Simulation summary

Compound & Symmetry & Case & Functional & Remark & Result & experimental value \\
\hline
LaLuO3 & P3m1 & +0.75% uniaxial strain along [11-20] & GGA-PBEsol & - & static dielectric constant 21.1 & unstrained LaLuO3 (perovskite, Pnma): static permittivity = 22 (single crystal) \\
Mg3Co4Ga & P4/mmm & - & GGA-PBEsol & - & single-crystal elastic constant C13 91.14 GPa; single-crystal elastic constant C33 140.2 GPa; single-crystal elastic constant C44 101.0 GPa; maximum local spin moment 0.769 Bohr magnetons; polycrystalline Poisson's ratio ν (Hill average) 0.266; polycrystalline longitudinal elastic wave velocity vl 5.740 km/s & - \\
Pb₈S₃Se₄Te & P4/mmm & - & SCAN+rVV10 & - & calculated band gap 0.18 eV & - \\
NbNi5 & F-43m & at 3 GPa & TM & - & average volume per atom 11.4 Å³ per atom & - \\
Ru₃Ni₂Al₅ & P2/m & +0.75% biaxial strain parallel to (001) & r²SCAN & - & average volume per atom 12.8 Å³ per atom & - \\
CrV₂Te₄ & C2/m & - & HSE & - & maximum local spin moment 3.229 Bohr magnetons & - \\
AgAlS₂ & P3m1 & uniaxially strained by -0.5% along [112̄0] & HSE & - & average volume per atom 18.3 Å³ per atom & unstrained AgAlS2 (P3m1): volume = 18.14 Å³/atom (diffraction) \\
C₁₂H₁₁Cl₃CoN₆ & P1̄ & at 1 GPa & rVV10 & - & average volume per atom 11.0 Å³ per atom & C12H11Cl3CoN6 (P-1) at ambient pressure: volume = 11.87 Å³/atom (100 K, diffraction) \\
Nb₅C₄N & R3̄m & at 5 GPa & SG4 & - & average volume per atom 10.7 Å³ per atom & - \\
LaZnGe & P6₃/mmc & - & LDA & - & electronic density of states near the Fermi level (within about 0.2 eV) 0.714 states/eV per atom & - \\
3R-YCuO₂ & - & -2.4% biaxial strain parallel to (101̄0) & PET-OMAD-S (machine-learned potential) & - & average volume per atom 14.6 Å³ per atom & - \\
CH4N2Te & Pnma & - & PBEsol+D3 & doubtful & directionally averaged hole effective mass (harmonic mean) 2.700 m₀ & - \\
Ti₂Mo₅Co & Pmmm & uniaxially strained by +1% along [100] & EAM (force field) & - & average volume per atom 15.7 Å³ per atom & - \\
V₂Nb₂Ge₃ & R3̄m & - & r²SCAN & - & calculated band gap 0.00 eV & - \\
PbCdSn4S6 & P2/m & at 6 GPa & r²SCAN & - & average volume per atom 22.3 Å³ per atom & - \\
Pt₂PdSe₆ & P3̄1m & strained +2.25% in shear between [112̄0] and [11̄00] & rev-vdW-DF2 & - & electronic density of states near the Fermi level (within about 0.2 eV) 0.274 states/eV per atom; strain energy Es 1.684 meV atom⁻¹; shearing stress 1.156 GPa & - \\